Compound & Space group & Case & Method & Remark & Calculated band gap [eV] & measured \\
\hline
tetragonal Cd$_5$Cu$_3$ & I4mm, no. 107 & - & r²SCAN+D3(BJ)-ATM & - & 0.00 & - \\
CeV2 & P6/mmm & on the lattice of LuV2 & DFT (LDA) & - & 0.00 & - \\
monoclinic silver carbonate & - & +1.5% strain along [100], no Poisson relaxation & DD-r²SCANH & - & 2.57 & unstrained Ag2CO3 (monoclinic, P21/m): band gap 2.36 eV (powder, UV-vis diffuse reflectance) \\
monoclinic F$_2$HgMn & C2/m, no. 12 & under biaxial strain of +3% in the (001) plane & evGW0@r²SCAN & - & 2.26 & - \\
monoclinic C$_{10}$H$_4$N$_2$S$_2$ & P2$_1$/c, no. 14 & under biaxial strain of +2% in the (010) plane & rVV10 & - & 1.77 & - \\
tetragonal MnNi$_2$Sb & P4/mmm, no. 123 & - & SOGGA11 & - & 0.00 & - \\
orthorhombic CuHf$_2$N$_4$Y & Cmcm, no. 63 & - & WC & doubtful: the gap is so narrow that the bands may be crossed or inverted & 0.14 & - \\
rhombohedral As$_3$In$_7$P$_4$ & R3m, no. 160 & - & hybrid DFT (HSE06) & - & 0.77 & - \\
GaIn5As3Sb3 & Pmm2 & - & DFT (r2SCAN) & - & 0.00 & - \\
Ruddlesden-Popper strontium orthotitanate & - & under biaxial strain of +1.5% in the (001) plane & DFT (PBEsol) & - & 1.88 & Sr2TiO4 (I4/mmm): optical gap 3.46 eV (from a Tauc plot for an indirect gap, at an unstated temperature, by diffuse reflectance, on a powder) \\
CaAlF5 & Immm & on the lattice of CaCoF5 & DFT (PBEsol) & - & 6.64 & - \\
monoclinic Al$_2$In$_4$Y$_3$ & C2/m, no. 12 & - & hybrid DFT (HSE06) & - & 0.00 & - \\